First-principles data

We ran PBE+D3 on the (10-10) surface of 4H-SiC [P63mc] (10.7 Å film, hydrogen-capped) and found that its ionization potential is 4.99 eV.
When Si3Ge5 [P1] is calculated with TPSS (remark: doubtful: it includes the strain energy of another functional's geometry), the energy of mixing from Si and Ge in the Ia-3 structure is 30.08 meV/atom.
When the (10-11) surface of AlB2-type MoB2 (d_slab = 6.1 Å) is calculated with DFT-LDA (remark: doubtful: it includes the strain energy of another functional's geometry), the surface energy is 1.70 J/m2.
When the (11-20) surface of Ga2NP [P3m1] (d_slab = 7.0 Å) is calculated with GGA-PBEsol, the mean distance to the nearest neighbour is 1.998 Å, the distance between the film's outermost nuclei is 6.348 Å and the shortest distance between two atoms is 1.853 Å.
When the (100) surface of BiVO4 [P4/nbm] (d_slab = 5.6 Å) is calculated with GGA-PBEsol, the ionization potential is 7.53 eV.
We ran DFT-LDA on MoGeSi [I4mm] and found that its density of states within about 0.2 eV of the Fermi level is 0.123 states/eV per atom, its shear modulus (Hill average) is 164.9 GPa, its Young's modulus (Hill average) is 390.0 GPa, its elastic constant C11 is 376.3 GPa, its elastic constant C12 is 127.9 GPa and its elastic constant C13 is 99.11 GPa.
When LaPt5 [P6/mmm] is calculated with GGA-PBE (remark: doubtful: it includes the strain energy of another functional's geometry), the formation energy is -0.72 eV/atom.
Experimentally, SnS2 (P-3m1) has an ionisation energy of 6.44 eV (single crystal, 300 K, slight surface contamination, possible band bending, XPS). When a free-standing 2D crystal of 4H-SnS2 (4 ML) is calculated with r²SCAN+rVV10, the ionization potential is 6.93 eV.
We ran GGA-PBE on Li4Ta3NbO12 [R3] and found that its volume is 10.8 Å³/atom.
When the (010) surface of PdAuSn8 [C222] (d_slab = 5.9 Å) is calculated with GGA-PBE, the surface energy is 0.25 J/m2.
When V_Hg⁰ in HgZnTe2 [P3m1] (36-atom simulation cell, with respect to the elemental phases) is calculated with GGA-PBEsol, the formation energy is 1.18 eV.
Measurements on Si0.5Ge0.5 (alloy, amorphous) find an optical gap of 1.43 eV (film, hydrogenated a-Si,Ge:H, about 50 at.% Ge, magnetron sputtered, Tauc plot). We ran HSE06@PBE on the (110) surface of zincblende SiGe (7.9 Å thick hydrogen-passivated film) and found that its theoretical band gap is 1.85 eV.
When the (010) surface of monoclinic Cu2SnS3 (d_slab = 17.5 Å) is calculated with r²SCAN, the surface energy is 0.51 J/m2.
We ran DFT-LDA on the (11-20) surface of GaAlN2 [P3m1] (d_slab = 9.5 Å) and found that its electron affinity is 3.94 eV.
In the lab, CoTiO3 (R-3) shows a = 5.06, c = 13.892 Å (single crystal, 100 K, single-crystal X-ray diffraction) and a density of 4.986 g/cm³ (ilmenite type, 298 K, X-ray diffraction). When CoTiO3 [R-3] is calculated with GGA-PBEsol, the lattice constant a is 4.986 Å, the lattice constant c is 13.80 Å, the density is 5.189 g/cm³, the mean distance to the nearest neighbour is 1.902 Å and the mean distance from Co to its 6 nearest neighbours is 2.054 Å.
When the (110) surface of Mg2PdZn [P4/mmm] (4.5 Å film) is calculated with GGA-PBE (remark: doubtful: it includes the strain energy of another functional's geometry), the surface energy is 0.88 J/m2.
We ran vdW-DF-C09 on GaAlO3 [Cm] and found that its formation energy is -2.61 eV/atom.
When the (11-20) surface of Pb5S4Se [R-3m] (8.4 Å film) is calculated with GGA-PBEsol, the surface energy is 0.37 J/m2.
We ran rev-vdW-DF2 on Bi substituting for Te (next to 6 Ge) in Ge2SbAlTe5 [P3m1] (1 in 20) and found that its lattice constant a is 4.182 Å, its lattice constant c is 16.85 Å, its mean distance from the doped site to its 6 nearest neighbours is 2.965 Å and its change in volume per atom is -0.666 %.
We ran GGA-PBE on TaMo2CrN4 [P-6m2] and found that its density of states within about 0.4 eV of the Fermi level is 0.470 states/eV per atom.
When the (100) surface of CaZn2Si2 [Imm2] (d_slab = 8.2 Å) is calculated with DFT-LDA, the theoretical band gap is 0.00 eV.
When the (010) surface of α-SnS [Pnma] (d_slab = 8.0 Å) is calculated with r²SCAN (remark: doubtful: it includes the strain energy of another functional's geometry), the surface energy is 0.40 J/m2.
We ran LDA+U on the (010) surface of TiGeO4 [Cmmm] (6.4 Å film) (remark: doubtful: it includes the strain energy of another functional's geometry) and found that its surface energy is 1.17 J/m2.
We ran GGA-PBE on La3YAl4O12 [Im-3m] (remark: doubtful: the cell and its end members may not have kept one structure) and found that its energy of mixing from LaAlO3 and YAlO3 in the Pm-3m structure is 3.341 meV/atom.